Relaxed structures from a DFT study of interstitial Mo in NbO2 (I41/a)

They can include metastable forms and reference structures, such as a clean host or a free molecule. Learned potentials proposed many of the starting structures, and made any amorphous part.

A periodic cell (MoNb32O64, charge +4), relaxed in r2SCAN with forces of up to 0.20 eV/Å left:
97
Lattice="-6.8629 -6.8629 -2.9952 -6.8629 6.8629 -2.9952 0 0 -11.981" pbc="T T T"
O -12.024 0.134 -16.418
Nb -8.698 -2.057 -14.992
O -10.625 -1.752 -14.924
O -10.072 1.596 -14.822
Nb -8.536 -5.019 -13.69
Nb -5.127 -1.604 -13.566
Nb -8.49 1.524 -13.617
Nb -5.133 5.043 -13.608
O -5.059 -3.583 -13.48
O -8.576 -0.41 -13.495
O -5.174 0.401 -13.478
O -5.156 3.019 -13.458
O -8.568 3.674 -13.536
Nb -12.033 -1.595 -13.354
O -12.159 0.469 -13.363
O -8.568 -3.059 -13.275
Nb -8.462 5.171 -12.287
Nb -5.187 -5.136 -12.187
Nb -1.872 -1.708 -12.106
O -7.168 -5.154 -11.993
O -6.517 -1.656 -11.977
O -10.546 -1.635 -11.977
O -7.178 1.7 -12.034
O -3.287 1.702 -12.043
O -9.897 1.779 -12.032
O -3.796 -1.607 -11.908
O -6.491 5.122 -11.94
Nb -8.461 -1.661 -11.773
Nb -5.224 1.717 -11.723
O -8.588 3.785 -10.75
O -5.078 -3.707 -10.699
Nb -12.051 -1.568 -10.581
O -1.599 -0.205 -10.585
O -12.186 0.506 -10.585
O -8.65 -3.18 -10.508
O -8.601 -0.186 -10.469
O -5.06 3.165 -10.45
O -5.141 0.29 -10.426
Nb -5.135 -1.769 -10.256
Nb -8.544 1.847 -10.311
O -10.169 1.648 -9.057
O -6.936 1.751 -9.08
Mo -6.859 -6.843 -8.998
O -7.018 -4.75 -9.024
Nb -4.884 -4.655 -8.972
Nb -8.747 -1.702 -8.999
O -6.743 -1.699 -8.99
O -10.709 -1.584 -8.987
O -3.017 1.628 -9.025
Nb -8.817 4.702 -9.022
O -6.681 4.78 -8.976
O -3.516 -1.578 -8.918
Nb -4.965 1.73 -8.785
Nb -5.157 -1.797 -7.677
Nb -8.528 1.841 -7.733
O -8.567 -0.182 -7.566
O -8.644 -3.191 -7.518
O -1.514 -0.461 -7.412
O -12.062 0.217 -7.438
O -5.11 0.212 -7.433
Nb -1.657 1.611 -7.421
O -5.046 3.257 -7.43
O -8.639 3.772 -7.283
O -5.124 -3.741 -7.242
Nb -8.454 -1.669 -6.266
O -9.91 1.642 -6.142
Nb -5.262 1.726 -6.111
O -7.193 -5.149 -6.038
O -3.807 -1.762 -5.951
O -10.486 -1.737 -5.963
O -6.537 -1.695 -5.957
O -7.206 1.708 -5.969
O -3.161 1.662 -5.988
O -6.527 5.168 -5.991
Nb -11.851 1.686 -5.831
Nb -8.493 5.143 -5.756
Nb -5.238 -5.159 -5.738
O -8.576 -3.049 -4.724
O -1.536 -0.462 -4.62
Nb -1.657 1.605 -4.622
O -8.631 -0.428 -4.473
O -5.154 0.332 -4.473
Nb -8.685 1.505 -4.454
O -5.1 3.108 -4.48
O -8.671 3.592 -4.482
O -5.114 -3.688 -4.449
Nb -8.563 -5.004 -4.318
Nb -5.191 -1.656 -4.337
Nb -5.175 5.096 -4.322
O -6.958 -5.074 -3.08
O -3.623 -1.551 -3.076
O -3.089 1.636 -3.061
O -7.1 1.67 -3.111
Nb -5.014 1.722 -2.997
O -6.692 -1.698 -2.943
O -6.681 5.053 -2.924
O -1.655 -0.17 -1.483

A periodic cell (MoNb32O64, charge +2), relaxed in r2SCAN with forces of up to 0.19 eV/Å left:
97
Lattice="-6.8629 -6.8629 -2.9952 -6.8629 6.8629 -2.9952 0 0 -11.981" pbc="T T T"
Nb -12 -1.496 -16.62
O -11.971 0.432 -16.511
O -6.958 -5.008 -14.965
Nb -8.708 -2.069 -14.964
O -10.672 -1.865 -14.969
O -10.082 1.647 -15.032
O -7.052 1.599 -14.885
Nb -8.569 -5.041 -13.672
Nb -5.115 -1.83 -13.672
O -5.124 0.244 -13.555
Nb -8.601 1.506 -13.617
O -8.654 -0.445 -13.467
O -11.904 0.158 -13.475
O -5.222 3.246 -13.536
O -8.518 3.591 -13.537
O -5.076 -3.783 -13.274
O -8.632 -3.086 -13.246
Nb -5.253 1.726 -12.287
Nb -8.472 5.113 -12.267
Nb -1.865 -1.781 -12.066
Nb -11.871 1.687 -12.074
O -7.182 -5.174 -12.018
O -10.552 -1.809 -11.984
O -6.539 -1.686 -12.02
O -3.779 -1.735 -11.952
O -7.222 1.694 -11.972
O -6.502 5.141 -11.969
O -9.905 1.817 -11.936
O -3.331 1.826 -11.921
Nb -5.271 -5.172 -11.764
Nb -8.444 -1.681 -11.758
O -5.125 0.324 -10.746
O -5.138 -3.652 -10.472
O -8.547 -3.171 -10.463
O -1.717 -0.261 -10.543
O -8.696 -0.214 -10.477
O -11.887 0.212 -10.51
Nb -8.54 1.846 -10.373
O -5.339 2.917 -10.402
O -8.392 3.924 -10.406
Nb -5.176 4.998 -10.377
Nb -5.135 -1.62 -10.302
O -6.752 -1.694 -9.081
O -10.702 -1.794 -9.038
Nb -4.912 1.219 -9.008
O -7.047 1.34 -8.984
O -3.069 1.631 -8.974
O -10.04 1.802 -8.994
Mo -6.869 3.43 -9.005
O -6.686 5.523 -8.993
O -6.996 -5.167 -8.871
O -3.53 -1.839 -8.918
Nb -8.739 -1.688 -8.903
Nb -5.178 -1.638 -7.7
O -1.713 -0.316 -7.743
Nb -8.553 1.87 -7.61
O -5.341 2.951 -7.611
O -8.391 3.938 -7.612
Nb -5.19 5.01 -7.614
O -5.16 -3.692 -7.518
O -8.634 -3.21 -7.503
O -8.693 -0.157 -7.509
O -11.955 0.454 -7.506
Nb -12.02 -1.501 -7.34
O -5.145 0.309 -7.271
Nb -1.684 1.634 -7.298
Nb -5.287 -5.188 -6.234
Nb -8.442 -1.685 -6.226
O -3.335 1.861 -6.11
O -7.19 -5.163 -5.985
O -6.534 -1.706 -5.97
O -10.492 -1.65 -5.956
O -3.798 -1.645 -6.005
Nb -1.959 -1.216 -6.005
O -7.229 1.696 -6.027
O -9.898 1.84 -5.986
O -6.499 5.199 -6.023
Nb -5.258 1.741 -5.755
Nb -8.464 5.142 -5.731
O -5.089 -3.795 -4.73
O -8.607 -3.062 -4.697
Nb -1.769 1.627 -4.679
O -8.585 -0.442 -4.453
O -5.155 0.217 -4.454
O -5.238 3.321 -4.482
O -8.458 3.569 -4.469
Nb -8.58 -5.022 -4.298
Nb -5.164 -1.838 -4.305
O -1.764 -0.312 -4.262
Nb -8.545 1.491 -4.346
O -3.529 -1.828 -3.09
Nb -5.005 1.781 -3.107
Nb -5.001 -4.796 -3.008
O -6.748 -1.85 -2.96
O -3.091 1.735 -2.935
O -6.666 5.253 -2.942
O -1.692 -0.211 -1.432

A periodic cell (MoNb32O64, charge +3, atomic moments summing to 0.9 μB), relaxed in r2SCAN with forces of up to 0.20 eV/Å left:
97
Lattice="-6.8629 -6.8629 -2.9952 -6.8629 6.8629 -2.9952 0 0 -11.981" pbc="T T T"
O -12.02 0.148 -16.443
Nb -8.694 -2.049 -15.006
O -10.616 -1.741 -14.925
O -6.709 5.081 -14.903
O -10.082 1.588 -14.847
Nb -8.537 -5.018 -13.698
Nb -5.106 -1.546 -13.556
Nb -8.496 1.524 -13.628
Nb -5.13 5.025 -13.633
O -5.046 -3.584 -13.487
O -8.563 -0.406 -13.516
O -5.163 0.415 -13.506
O -8.567 3.674 -13.534
Nb -12.034 -1.607 -13.354
O -12.163 0.464 -13.36
O -8.581 -3.064 -13.288
O -5.165 3.044 -13.3
Nb -8.457 5.169 -12.29
Nb -5.194 -5.137 -12.202
Nb -1.876 -1.705 -12.114
O -7.169 -5.164 -11.996
O -6.511 -1.667 -11.978
O -10.545 -1.63 -11.976
O -7.179 1.686 -12.023
O -3.292 1.667 -12.027
O -9.897 1.779 -12.039
O -3.807 -1.625 -11.878
O -6.496 5.15 -11.943
Nb -8.454 -1.67 -11.79
Nb -5.233 1.68 -11.698
O -5.088 -3.736 -10.695
O -8.585 3.787 -10.747
Nb -12.051 -1.58 -10.569
O -1.626 -0.205 -10.577
O -12.187 0.49 -10.578
O -8.653 -3.211 -10.522
O -8.61 -0.167 -10.485
O -5.166 0.231 -10.39
O -5.059 3.174 -10.445
Nb -8.553 1.85 -10.307
Nb -5.157 -1.804 -10.243
Nb -8.746 -1.699 -9.096
O -6.946 1.75 -9.073
Mo -6.861 -6.848 -8.989
O -7.023 -4.754 -9.018
Nb -4.886 -4.679 -8.963
O -10.702 -1.606 -8.96
O -10.182 1.635 -9.048
O -3.01 1.613 -9.022
Nb -8.817 4.695 -9.015
O -6.684 4.777 -8.965
O -6.754 -1.729 -8.91
O -3.52 -1.608 -8.929
Nb -4.96 1.713 -8.844
Nb -5.148 -1.825 -7.669
Nb -8.543 1.831 -7.733
O -8.553 -0.203 -7.584
O -8.648 -3.167 -7.527
O -5.097 0.19 -7.464
O -1.518 -0.471 -7.405
O -12.07 0.205 -7.427
Nb -1.653 1.597 -7.42
O -5.052 3.234 -7.442
O -8.622 3.76 -7.279
O -5.122 -3.765 -7.232
Nb -8.46 -1.663 -6.278
Nb -5.257 1.696 -6.156
O -9.904 1.632 -6.118
O -7.201 -5.146 -6.035
O -10.454 -1.675 -5.966
O -6.532 -1.677 -5.956
O -3.156 1.647 -5.999
O -7.199 1.681 -5.988
O -6.532 5.169 -5.983
O -3.806 -1.765 -5.939
Nb -11.844 1.695 -5.847
Nb -8.505 5.145 -5.757
Nb -5.247 -5.15 -5.697
O -8.562 -3.045 -4.74
O -1.541 -0.453 -4.61
Nb -1.663 1.615 -4.619
O -5.116 3.084 -4.625
O -8.583 -0.429 -4.472
O -5.148 0.386 -4.457
O -8.666 3.587 -4.487
O -5.12 -3.667 -4.438
Nb -8.637 1.511 -4.43
Nb -8.574 -4.999 -4.319
Nb -5.198 -1.56 -4.339
Nb -5.174 5.055 -4.303
O -6.964 -5.074 -3.078
O -3.62 -1.565 -3.099
O -7.061 1.721 -3.091
O -3.092 1.702 -3.056
Nb -5.013 1.93 -2.965
O -6.674 -1.728 -2.929
O -1.669 -0.16 -1.486

A periodic cell (MoNb32O64, charge +4), relaxed in HSE06 with forces of up to 0.10 eV/Å left:
97
Lattice="-6.8629 -6.8629 -2.9952 -6.8629 6.8629 -2.9952 0 0 -11.981" pbc="T T T"
O -11.992 0.164 -16.438
Nb -8.72 -2.076 -14.988
O -7.085 1.666 -15.024
O -10.617 -1.768 -14.928
O -10.099 1.631 -14.886
Nb -8.56 -5 -13.706
Nb -5.135 5.055 -13.652
Nb -5.155 -1.607 -13.624
Nb -8.536 1.505 -13.648
O -5.108 -3.603 -13.456
O -8.593 -0.396 -13.464
O -5.167 0.385 -13.503
O -5.128 3.027 -13.512
O -8.539 3.732 -13.503
O -12.162 0.436 -13.379
O -8.581 -3.043 -13.279
Nb -12.045 -1.598 -13.349
Nb -8.447 5.173 -12.274
Nb -5.248 -5.13 -12.193
Nb -1.891 -1.702 -12.12
O -7.174 -5.152 -11.983
O -10.577 -1.669 -11.974
O -6.541 -1.656 -11.969
O -3.787 -1.641 -11.964
O -7.16 1.703 -12.044
O -3.299 1.699 -12.031
O -9.932 1.822 -12.014
O -6.483 5.136 -11.965
Nb -8.431 -1.661 -11.756
Nb -5.258 1.703 -11.74
O -5.095 -3.719 -10.691
O -8.57 3.793 -10.713
Nb -12.047 -1.58 -10.603
O -1.61 -0.244 -10.558
O -12.189 0.491 -10.579
O -8.612 -3.154 -10.521
O -8.604 -0.2 -10.481
O -5.111 3.116 -10.491
O -5.155 0.324 -10.445
Nb -5.125 -1.786 -10.257
Nb -8.548 1.853 -10.272
O -10.193 1.653 -9.058
Mo -6.855 -6.846 -8.997
O -7.037 -4.767 -9.021
Nb -4.887 -4.644 -8.982
Nb -8.727 -1.693 -8.994
O -6.72 -1.704 -9.001
O -10.689 -1.624 -9.007
O -3.045 1.659 -8.986
O -6.972 1.756 -9.015
Nb -8.808 4.689 -9
O -6.659 4.792 -8.984
O -3.499 -1.598 -8.944
Nb -4.983 1.728 -8.759
Nb -5.139 -1.806 -7.713
Nb -8.572 1.845 -7.719
O -8.605 -3.167 -7.493
O -8.578 -0.2 -7.534
O -5.097 0.214 -7.451
O -12.05 0.252 -7.452
O -1.511 -0.442 -7.414
Nb -1.666 1.615 -7.394
O -5.083 3.238 -7.428
O -5.13 -3.748 -7.271
O -8.616 3.779 -7.283
Nb -8.423 -1.673 -6.259
O -9.954 1.686 -6.065
Nb -5.289 1.716 -6.137
O -7.182 -5.146 -6.027
O -3.773 -1.794 -5.96
O -10.494 -1.718 -5.99
O -6.539 -1.692 -5.971
O -7.174 1.697 -5.982
O -3.131 1.691 -5.988
O -6.517 5.174 -5.983
Nb -5.251 -5.163 -5.756
Nb -11.855 1.702 -5.829
Nb -8.454 5.139 -5.741
O -8.605 -3.04 -4.705
O -1.531 -0.433 -4.608
Nb -1.639 1.606 -4.636
O -5.139 -3.711 -4.493
O -8.606 -0.411 -4.504
O -8.602 3.625 -4.493
O -5.132 0.326 -4.448
Nb -8.614 1.491 -4.367
O -5.113 3.087 -4.439
Nb -8.566 -4.992 -4.274
Nb -5.172 -1.658 -4.33
Nb -5.149 5.1 -4.329
O -6.968 -5.076 -3.057
O -3.082 1.648 -3.056
O -6.688 -1.739 -2.982
O -3.632 -1.62 -3.033
Nb -4.966 1.722 -3.003
O -6.647 5.094 -2.975
O -1.68 -0.186 -1.477

A periodic cell (MoNb32O64, charge +2), relaxed in HSE06 with forces of up to 0.13 eV/Å left:
97
Lattice="-6.8629 -6.8629 -2.9952 -6.8629 6.8629 -2.9952 0 0 -11.981" pbc="T T T"
Nb -11.996 -1.493 -16.637
O -11.964 0.406 -16.502
O -6.96 -4.991 -14.989
Nb -8.716 -2.074 -14.981
O -10.073 1.681 -14.99
O -10.656 -1.872 -14.948
O -7.083 1.657 -14.947
Nb -8.567 -5.017 -13.697
Nb -5.139 -1.856 -13.702
Nb -8.582 1.512 -13.645
O -11.928 0.167 -13.481
O -5.184 0.284 -13.535
O -5.212 3.177 -13.492
O -8.51 3.636 -13.501
O -8.624 -0.432 -13.45
O -5.088 -3.793 -13.287
O -8.657 -3.072 -13.262
Nb -5.259 1.707 -12.27
Nb -8.457 5.126 -12.264
Nb -1.886 -1.766 -12.071
Nb -11.854 1.692 -12.13
O -7.178 -5.143 -11.994
O -10.597 -1.754 -11.965
O -6.56 -1.711 -11.996
O -3.765 -1.721 -11.982
O -7.208 1.687 -11.976
O -6.504 5.147 -11.972
O -9.903 1.769 -11.946
O -3.327 1.773 -11.935
Nb -5.302 -5.168 -11.752
Nb -8.42 -1.678 -11.78
O -5.137 0.321 -10.709
O -5.113 -3.654 -10.467
O -8.586 -3.116 -10.49
O -8.63 -0.272 -10.506
O -1.67 -0.287 -10.528
O -11.955 0.278 -10.477
Nb -8.526 1.848 -10.373
O -5.337 2.934 -10.398
O -8.389 3.897 -10.418
Nb -5.185 4.997 -10.359
Nb -5.136 -1.623 -10.27
O -10.689 -1.75 -9.038
O -6.735 -1.705 -9.032
Nb -4.92 1.216 -8.996
O -7.068 1.351 -8.991
O -3.105 1.607 -9.004
O -9.986 1.754 -9.018
Mo -6.874 3.424 -9.002
O -6.665 5.504 -8.986
O -6.996 -5.159 -8.948
O -3.508 -1.812 -8.936
Nb -8.742 -1.691 -8.853
Nb -5.152 -1.644 -7.714
O -1.71 -0.315 -7.713
Nb -8.542 1.873 -7.619
O -5.34 2.98 -7.599
O -8.397 3.919 -7.605
Nb -5.198 5.009 -7.61
O -5.136 -3.753 -7.49
O -8.629 -3.21 -7.512
O -8.668 -0.169 -7.496
O -11.97 0.441 -7.527
Nb -12.013 -1.511 -7.319
O -5.148 0.297 -7.293
Nb -1.71 1.634 -7.281
Nb -5.312 -5.191 -6.197
Nb -8.42 -1.692 -6.23
O -3.353 1.813 -6.077
O -7.171 -5.142 -5.993
O -10.511 -1.684 -5.975
O -6.544 -1.731 -5.991
O -3.757 -1.62 -5.99
Nb -1.946 -1.216 -5.998
O -7.23 1.698 -6.011
O -9.928 1.857 -6.024
O -6.513 5.192 -6.008
Nb -5.272 1.722 -5.743
Nb -8.46 5.166 -5.722
O -5.06 -3.801 -4.715
O -8.621 -3.056 -4.69
Nb -1.739 1.626 -4.726
O -8.613 -0.413 -4.473
O -5.215 3.289 -4.492
O -8.503 3.614 -4.491
O -5.185 0.222 -4.444
Nb -8.58 -4.999 -4.276
Nb -5.154 -1.852 -4.279
O -1.746 -0.307 -4.29
Nb -8.576 1.497 -4.327
Nb -4.975 1.769 -3.13
Nb -5.002 -4.786 -2.999
O -6.758 -1.866 -2.976
O -3.535 -1.769 -3.048
O -3.103 1.729 -2.957
O -6.634 5.202 -2.963
O -1.668 -0.217 -1.432

A periodic cell (MoNb32O64, charge +3, net moment 1 μB), relaxed in HSE06 with forces of up to 0.11 eV/Å left:
97
Lattice="-6.8629 -6.8629 -2.9952 -6.8629 6.8629 -2.9952 0 0 -11.981" pbc="T T T"
O -11.986 0.163 -16.411
O -6.984 -5.096 -15.025
Nb -8.715 -2.083 -14.997
O -7.058 1.684 -15.031
O -10.596 -1.758 -14.904
O -10.084 1.631 -14.913
Nb -8.572 -5.01 -13.72
Nb -5.134 5.024 -13.657
Nb -5.137 -1.58 -13.622
Nb -8.53 1.495 -13.646
O -5.112 -3.626 -13.459
O -8.569 -0.379 -13.51
O -8.523 3.758 -13.505
O -5.184 0.348 -13.404
O -12.181 0.437 -13.353
O -5.147 3.087 -13.359
O -8.577 -3.066 -13.3
Nb -12.028 -1.609 -13.336
Nb -8.439 5.18 -12.262
Nb -5.264 -5.134 -12.195
Nb -1.883 -1.707 -12.144
O -7.183 -5.162 -11.992
O -10.546 -1.661 -11.988
O -6.518 -1.682 -11.961
O -7.169 1.713 -12.025
O -3.308 1.686 -12.019
O -9.931 1.829 -12.028
O -3.77 -1.662 -11.949
O -6.495 5.165 -11.939
Nb -8.407 -1.679 -11.782
Nb -5.268 1.706 -11.74
O -5.088 -3.733 -10.687
O -8.574 3.793 -10.711
Nb -12.019 -1.577 -10.613
O -1.623 -0.254 -10.56
O -12.206 0.486 -10.605
O -8.638 -3.202 -10.516
O -8.622 -0.156 -10.494
O -5.112 3.127 -10.455
O -5.169 0.308 -10.426
Nb -5.132 -1.788 -10.259
Nb -8.553 1.852 -10.268
Nb -8.722 -1.688 -9.174
Mo -6.935 -6.782 -8.989
O -7.067 -4.726 -9.012
Nb -4.891 -4.666 -8.981
O -10.671 -1.606 -9.006
O -3.504 -1.614 -8.952
O -10.2 1.642 -9.046
O -3.044 1.635 -8.987
O -6.983 1.748 -9.002
Nb -8.808 4.68 -8.997
O -6.676 4.835 -8.974
O -6.72 -1.703 -8.948
Nb -4.977 1.72 -8.779
Nb -5.137 -1.811 -7.708
Nb -8.579 1.831 -7.716
O -8.61 -3.074 -7.487
O -8.575 -0.264 -7.533
O -12.066 0.252 -7.47
O -1.544 -0.459 -7.406
O -5.074 0.204 -7.448
Nb -1.663 1.602 -7.401
O -5.071 3.253 -7.444
O -5.126 -3.762 -7.275
O -8.616 3.76 -7.283
Nb -8.411 -1.648 -6.235
Nb -5.286 1.726 -6.144
O -7.197 -5.125 -6.026
O -3.77 -1.824 -5.952
O -10.497 -1.693 -5.991
O -6.531 -1.705 -5.968
O -9.953 1.659 -6.043
O -7.171 1.681 -6.011
O -3.105 1.702 -5.993
O -6.517 5.189 -6.004
Nb -11.858 1.682 -5.828
Nb -8.431 5.137 -5.752
Nb -5.251 -5.151 -5.732
O -8.61 -3.047 -4.721
O -1.563 -0.417 -4.588
Nb -1.64 1.619 -4.614
O -5.116 3.121 -4.565
O -5.144 -3.734 -4.476
O -8.579 -0.423 -4.523
O -5.126 0.311 -4.533
O -8.586 3.603 -4.495
Nb -8.598 1.512 -4.353
Nb -8.577 -4.998 -4.281
Nb -5.166 -1.583 -4.325
Nb -5.142 5.044 -4.328
O -3.08 1.667 -3.065
O -6.674 -1.761 -2.972
O -3.627 -1.64 -3.03
Nb -4.973 1.751 -2.959
O -6.646 5.115 -2.974
O -1.692 -0.182 -1.483

A periodic cell (MoNb32O64, charge +4), relaxed in DD-RSH-CAM with forces of up to 0.13 eV/Å left:
97
Lattice="-6.8629 -6.8629 -2.9952 -6.8629 6.8629 -2.9952 0 0 -11.981" pbc="T T T"
O -11.988 0.17 -16.437
Nb -8.721 -2.066 -14.986
O -7.096 1.668 -15.018
O -10.615 -1.771 -14.927
O -10.093 1.638 -14.88
Nb -8.56 -5.008 -13.7
Nb -5.136 5.061 -13.653
Nb -5.155 -1.608 -13.627
Nb -8.536 1.505 -13.644
O -5.116 -3.606 -13.454
O -8.595 -0.391 -13.461
O -5.161 0.384 -13.511
O -5.128 3.026 -13.521
O -8.534 3.744 -13.497
Nb -12.046 -1.6 -13.35
O -12.164 0.431 -13.38
O -8.58 -3.042 -13.289
Nb -8.449 5.169 -12.264
Nb -5.245 -5.129 -12.192
Nb -1.89 -1.701 -12.12
O -7.169 -5.153 -11.981
O -10.587 -1.677 -11.973
O -6.545 -1.655 -11.969
O -3.783 -1.65 -11.968
Mo -13.712 0.012 -11.991
O -7.156 1.699 -12.046
O -3.294 1.707 -12.029
O -9.935 1.827 -12.013
O -6.483 5.137 -11.966
Nb -8.429 -1.664 -11.762
Nb -5.256 1.702 -11.75
O -5.097 -3.722 -10.684
O -8.571 3.792 -10.698
Nb -12.046 -1.588 -10.601
O -12.19 0.486 -10.579
O -8.603 -3.15 -10.522
O -1.617 -0.255 -10.549
O -8.605 -0.207 -10.483
O -5.153 0.33 -10.453
O -5.12 3.106 -10.497
Nb -5.125 -1.784 -10.261
Nb -8.55 1.845 -10.269
O -10.189 1.663 -9.056
O -7.038 -4.78 -9.019
Nb -4.887 -4.653 -8.983
Nb -8.722 -1.692 -8.998
O -6.714 -1.703 -9.003
O -10.684 -1.634 -9.01
O -3.05 1.666 -8.979
O -6.981 1.751 -9.012
Nb -8.807 4.697 -8.996
O -6.654 4.8 -8.985
O -3.503 -1.61 -8.944
Nb -4.989 1.725 -8.763
Nb -5.138 -1.801 -7.714
Nb -8.575 1.838 -7.713
O -8.596 -3.157 -7.49
O -8.579 -0.21 -7.529
O -5.094 0.219 -7.455
O -12.046 0.257 -7.462
O -1.506 -0.435 -7.409
Nb -1.667 1.621 -7.392
O -5.091 3.228 -7.433
O -5.128 -3.748 -7.283
O -8.612 3.779 -7.289
Nb -8.425 -1.674 -6.25
O -9.959 1.691 -6.062
Nb -5.292 1.713 -6.135
O -7.18 -5.145 -6.027
O -3.77 -1.798 -5.959
O -10.5 -1.721 -5.989
O -6.544 -1.69 -5.972
O -7.17 1.694 -5.98
O -3.124 1.698 -5.986
O -6.519 5.173 -5.982
Nb -5.25 -5.158 -5.763
Nb -11.86 1.703 -5.833
Nb -8.454 5.138 -5.743
O -8.604 -3.037 -4.692
O -1.525 -0.425 -4.61
Nb -1.639 1.612 -4.636
O -5.146 -3.713 -4.5
O -8.607 -0.403 -4.506
O -8.597 3.632 -4.494
O -5.132 0.323 -4.443
Nb -8.617 1.494 -4.365
O -5.117 3.09 -4.435
Nb -8.567 -4.999 -4.271
Nb -5.171 -1.66 -4.331
Nb -5.148 5.109 -4.331
O -6.974 -5.083 -3.058
O -3.086 1.656 -3.058
O -6.682 -1.737 -2.985
O -3.637 -1.629 -3.035
Nb -4.964 1.726 -3.011
O -6.64 5.101 -2.975
O -1.688 -0.191 -1.477

A periodic cell (MoNb32O64, charge +2), relaxed in DD-RSH-CAM with forces of up to 0.17 eV/Å left:
97
Lattice="-6.8629 -6.8629 -2.9952 -6.8629 6.8629 -2.9952 0 0 -11.981" pbc="T T T"
Nb -11.997 -1.498 -16.636
O -11.967 0.398 -16.501
O -6.965 -4.987 -14.992
Nb -8.716 -2.057 -14.982
O -10.066 1.682 -14.99
O -10.654 -1.866 -14.944
O -7.091 1.667 -14.948
Nb -8.568 -5.021 -13.696
Nb -5.14 -1.855 -13.703
Nb -8.58 1.52 -13.643
O -11.939 0.176 -13.48
O -5.188 0.291 -13.53
O -5.207 3.166 -13.484
O -8.515 3.645 -13.493
O -8.617 -0.424 -13.448
O -5.088 -3.798 -13.298
O -8.656 -3.067 -13.274
Nb -5.257 1.705 -12.263
Nb -8.458 5.128 -12.258
Nb -1.886 -1.764 -12.068
Nb -11.857 1.694 -12.127
O -7.171 -5.14 -11.99
O -10.607 -1.745 -11.965
O -6.563 -1.716 -11.992
O -3.76 -1.721 -11.986
O -7.205 1.689 -11.976
O -6.505 5.147 -11.972
O -9.907 1.761 -11.946
O -3.321 1.771 -11.936
Nb -5.299 -5.165 -11.753
Nb -8.418 -1.68 -11.788
O -5.133 0.323 -10.699
O -5.108 -3.658 -10.466
O -8.588 -3.111 -10.496
O -8.618 -0.28 -10.512
O -1.664 -0.292 -10.526
O -11.969 0.288 -10.471
Nb -8.526 1.841 -10.376
O -5.339 2.941 -10.396
O -8.387 3.89 -10.417
Nb -5.187 5.006 -10.359
Nb -5.136 -1.628 -10.27
O -7.002 -5.156 -8.953
O -10.684 -1.744 -9.041
O -6.728 -1.708 -9.031
Nb -4.92 1.226 -8.997
O -7.069 1.36 -8.994
O -3.108 1.604 -9.006
O -9.976 1.744 -9.019
Mo -6.874 3.424 -9.003
O -6.664 5.495 -8.984
O -3.511 -1.799 -8.935
Nb -8.738 -1.693 -8.859
Nb -5.151 -1.646 -7.712
O -1.711 -0.319 -7.701
Nb -8.541 1.864 -7.619
O -5.341 2.988 -7.599
O -8.395 3.912 -7.608
Nb -5.198 5.014 -7.608
O -5.135 -3.759 -7.485
O -8.632 -3.206 -7.514
O -8.655 -0.179 -7.497
O -11.976 0.432 -7.531
Nb -12.013 -1.519 -7.323
O -5.148 0.3 -7.304
Nb -1.713 1.636 -7.282
Nb -5.314 -5.188 -6.189
Nb -8.423 -1.696 -6.227
O -3.351 1.8 -6.075
O -7.167 -5.138 -5.995
O -10.518 -1.685 -5.974
O -6.551 -1.733 -5.994
O -3.755 -1.617 -5.988
Nb -1.946 -1.226 -5.996
O -7.228 1.701 -6.01
O -9.931 1.852 -6.03
O -6.516 5.187 -6.007
Nb -5.27 1.719 -5.746
Nb -8.462 5.169 -5.727
O -5.06 -3.806 -4.703
O -8.624 -3.052 -4.678
Nb -1.737 1.631 -4.726
O -8.61 -0.404 -4.475
O -5.207 3.279 -4.497
O -8.511 3.625 -4.496
O -5.189 0.226 -4.444
Nb -8.581 -5.003 -4.277
Nb -5.153 -1.846 -4.28
O -1.747 -0.309 -4.299
Nb -8.575 1.503 -4.329
Nb -4.976 1.767 -3.127
Nb -5.003 -4.803 -2.999
O -6.754 -1.87 -2.976
O -3.541 -1.767 -3.046
O -3.108 1.728 -2.958
O -6.625 5.192 -2.963
O -1.666 -0.222 -1.433
